DFT results

Crystal, Space group, Case, Functional, Remark, Result, measured
InGa₄AlN₆, P3m1, -, SevenNet-l3i5 (machine-learned potential), -, G_Hill 83.76 GPa; Young's modulus (Voigt–Reuss–Hill average) 214.5 GPa; C11 286.0 GPa; C12 118.8 GPa; C13 84.73 GPa; C33 317.2 GPa, -
ordered Ta₀.₅Nb₀.₅Sb, Imm2, -, PET-MAD-S 1.6 (machine-learned potential), -, G_Hill 54.17 GPa; Young's modulus (Voigt–Reuss–Hill average) 141.1 GPa; VRH Poisson's ratio 0.302; polycrystalline longitudinal sound velocity 4.365 km s⁻¹; vt (polycrystal) 2.323 km s⁻¹; θD from the mean sound velocity 278.4 K, -
InGa₃Al₂P₆, P3m1, -, SevenNet-0 (machine-learned potential), -, G_Hill 28.77 GPa; Young's modulus (Voigt–Reuss–Hill average) 76.18 GPa; C11 114.6 GPa; C12 53.35 GPa; C13 48.14 GPa; C33 120.3 GPa, -
GaP, R-3m, -, PBE, -, G_Hill 46.96 GPa; Young's modulus (Voigt–Reuss–Hill average) 113.8 GPa; C11 131.4 GPa; C12 34.96 GPa; C13 24.14 GPa, "GaP (F-43m): shear modulus = 56.5 GPa, Young's modulus = 142 GPa"
YAgOSe, R3m, -, SevenNet-0 (machine-learned potential), -, G_Hill 20.01 GPa; Young's modulus (Voigt–Reuss–Hill average) 54.79 GPa; C11 115.7 GPa; C12 64.62 GPa; C13 53.34 GPa; C33 75.40 GPa, -
YTiO₃, Pm3̄m, -, PET-OMat-S (machine-learned potential), -, G_Hill 45.13 GPa; Young's modulus (Voigt–Reuss–Hill average) 124.9 GPa; C11 332.3 GPa; C12 102.6 GPa; C44 21.27 GPa, -
cubic perovskite lead metastannate, -, -, PBEsol, -, G_Hill 84.36 GPa; Young's modulus (Voigt–Reuss–Hill average) 213.5 GPa; C11 285.0 GPa; C12 85.07 GPa; C44 75.32 GPa, -
SnSi5, P3m1, -, GFN1-xTB (tight binding), -, G_Hill 35.68 GPa; Young's modulus (Voigt–Reuss–Hill average) 92.54 GPa; C11 125.6 GPa; C12 51.11 GPa; C13 44.75 GPa; C33 152.3 GPa, -
Sr2ScNbO6, P4/mmm, -, MACE-MPA-0 (machine-learned potential), -, G_Hill 84.19 GPa; Young's modulus (Voigt–Reuss–Hill average) 212.1 GPa; C11 305.9 GPa; C12 74.43 GPa; C13 74.52 GPa; C33 268.2 GPa, -
yttrium orthotantalate (YTaO₄), Cmmm, -, MACE-MPA-0 (machine-learned potential), -, G_Hill 75.10 GPa; Young's modulus (Voigt–Reuss–Hill average) 196.5 GPa; VRH Poisson's ratio 0.308; polycrystalline longitudinal sound velocity 6.314 km s⁻¹; vt (polycrystal) 3.324 km s⁻¹; θD from the mean sound velocity 463.6 K, "YTaO4 (P2/c): Young's modulus = 182 GPa (film, nanoindentation)"
BeCd₂HgTe₄, Pmm2, -, MACE-MPA-0+D3(BJ) (machine-learned potential), -, G_Hill 13.94 GPa; Young's modulus (Voigt–Reuss–Hill average) 37.97 GPa, -
CoTi, Pm3̄m, -, EAM (force field), -, G_Hill 29.99 GPa; Young's modulus (Voigt–Reuss–Hill average) 83.50 GPa; C11 132.6 GPa; C12 127.3 GPa; C44 87.65 GPa; VRH Poisson's ratio 0.392, "shear modulus = 54 GPa, Young's modulus = 143 GPa, C11 = 203 GPa (rectangular parallelepiped resonance), C12 = 129 GPa (rectangular parallelepiped resonance), C44 = 68 GPa (rectangular parallelepiped resonance)"
TiMoN2, P-3m1, -, PET-OMat-S (machine-learned potential), -, G_Hill 182.3 GPa; Young's modulus (Voigt–Reuss–Hill average) 454.4 GPa; C11 478.5 GPa; C12 154.4 GPa; C13 209.0 GPa; C33 624.2 GPa, -
GeSi7, I-42m, -, PET-MAD-S 1.6 (machine-learned potential), -, G_Hill 54.07 GPa; Young's modulus (Voigt–Reuss–Hill average) 133.8 GPa; C11 137.6 GPa; C12 58.59 GPa; C13 58.39 GPa; C33 137.7 GPa, -
B₂AlAsSb₂, P3m1, -, MACE-MPA-0 (machine-learned potential), -, G_Hill 40.58 GPa; Young's modulus (Voigt–Reuss–Hill average) 106.2 GPa; C11 162.6 GPa; C12 71.78 GPa; C13 53.09 GPa; C33 151.1 GPa, -
indium(II) sulfide (InS), C2/m, -, PBE+D3(BJ), -, G_Hill 19.64 GPa; Young's modulus (Voigt–Reuss–Hill average) 49.79 GPa; VRH Poisson's ratio 0.268, -
Mg₇SSe₆, Imm2, -, MACE-MPA-0 (machine-learned potential), -, G_Hill 18.62 GPa; Young's modulus (Voigt–Reuss–Hill average) 49.70 GPa; VRH Poisson's ratio 0.334; polycrystalline longitudinal sound velocity 4.981 km s⁻¹; vt (polycrystal) 2.484 km s⁻¹; θD from the mean sound velocity 278.1 K, -
BAl₃PSbAs₂, Amm2, -, PET-OMat-S (machine-learned potential), -, G_Hill 46.90 GPa; Young's modulus (Voigt–Reuss–Hill average) 116.2 GPa, -
KAgSiF₆, F4̄3m, -, PBE, -, G_Hill 9.82 GPa; Young's modulus (Voigt–Reuss–Hill average) 27.19 GPa; C11 57.63 GPa; C12 29.86 GPa; C44 7.77 GPa, -
Sr₂F₃Cl, R3m, -, PBEsol, -, G_Hill 18.84 GPa; Young's modulus (Voigt–Reuss–Hill average) 49.48 GPa; C11 84.66 GPa; C12 32.68 GPa; C13 26.48 GPa, -
pyrochlore lutetium digermanate, -, -, MACE-MPA-0 (machine-learned potential), -, G_Hill 115.4 GPa; Young's modulus (Voigt–Reuss–Hill average) 291.9 GPa; C11 387.2 GPa; C12 116.0 GPa; C44 103.7 GPa; VRH Poisson's ratio 0.264, -
w-boron nitride, -, -, LDA, -, G_Hill 402.6 GPa; Young's modulus (Voigt–Reuss–Hill average) 905.5 GPa; C11 985.4 GPa; C12 147.2 GPa; C13 65.48 GPa, "BN (cubic, F-43m): shear modulus = 405 GPa (polycrystal, 298 K, binderless sintered, grain size 2-12 um); BN (hexagonal, P63/mmc): Young's modulus = 33.78 GPa (ceramic, 298 K, hot-pressed, perpendicular to pressing)"
wurtzite aluminium arsenide, -, in the GaAs lattice, WC, -, G_Hill 38.00 GPa; Young's modulus (Voigt–Reuss–Hill average) 96.86 GPa; C11 127.8 GPa; C12 49.84 GPa; C13 35.73 GPa, "unstrained AlAs (F-43m): shear modulus = 44 GPa, Young's modulus = 116 GPa"
TiWO₄, Pc, -, SevenNet-l3i5 (machine-learned potential), -, G_Hill 63.87 GPa; Young's modulus (Voigt–Reuss–Hill average) 167.7 GPa; VRH Poisson's ratio 0.313; polycrystalline longitudinal sound velocity 5.577 km s⁻¹; vt (polycrystal) 2.909 km s⁻¹; θD from the mean sound velocity 437.8 K, -
ordered BeS₀.₈Se₀.₂, I4̄m2, -, PET-OMAD-S (machine-learned potential), -, G_Hill 59.78 GPa; Young's modulus (Voigt–Reuss–Hill average) 146.5 GPa; C11 179.8 GPa; C12 26.71 GPa; C13 60.45 GPa; C33 145.0 GPa, -
Hg₃S₂Te, P3m1, -, Stillinger-Weber (force field), -, G_Hill 17.57 GPa; Young's modulus (Voigt–Reuss–Hill average) 47.69 GPa; C11 77.15 GPa; C12 43.34 GPa; C13 43.02 GPa; C33 90.27 GPa, -
double perovskite Cs₂AgInF₆, -, -, PBEsol, -, G_Hill 13.88 GPa; Young's modulus (Voigt–Reuss–Hill average) 37.96 GPa; C11 68.10 GPa; C12 37.68 GPa; C44 13.05 GPa; VRH Poisson's ratio 0.368, -
LiAlSn₂O₆, R3, -, MACE-MPA-0 (machine-learned potential), -, G_Hill 75.80 GPa; Young's modulus (Voigt–Reuss–Hill average) 193.2 GPa; C11 265.0 GPa; C12 104.0 GPa; C13 75.25 GPa; C33 249.7 GPa, -
IrMnO₄, Cmmm, -, PET-OMat-S (machine-learned potential), not the ground state, G_Hill 61.12 GPa; Young's modulus (Voigt–Reuss–Hill average) 157.3 GPa, -
wurtzite cadmium(II) selenide, P6₃mc, -, PET-MAD-S 1.6 (machine-learned potential), -, G_Hill 16.19 GPa; Young's modulus (Voigt–Reuss–Hill average) 43.69 GPa; C11 71.89 GPa; C12 37.94 GPa; C13 34.75 GPa; C33 75.59 GPa, "shear modulus = 15.3 GPa, Young's modulus = 42 GPa, C11 = 74.1 GPa, C12 = 45.2 GPa (hexagonal, single crystal, constant electric field), C13 = 39.3 GPa (single crystal, 298 K), C33 = 84.5 GPa (wurtzite)"
Ag2GaAlS4, Aem2, -, PBEsol, -, G_Hill 19.79 GPa; Young's modulus (Voigt–Reuss–Hill average) 54.17 GPa; largest normal-mode wavenumber at the simulation cell's Brillouin-zone center 470.7 cm^-1; energy relative to the ordered I4̄ structure 58.11 meV/atom, -
TiIn3N4, Pm-3m, -, SevenNet-l3i5 (machine-learned potential), -, G_Hill 76.43 GPa; Young's modulus (Voigt–Reuss–Hill average) 202.6 GPa; C11 306.5 GPa; C12 137.1 GPa; C44 71.38 GPa, -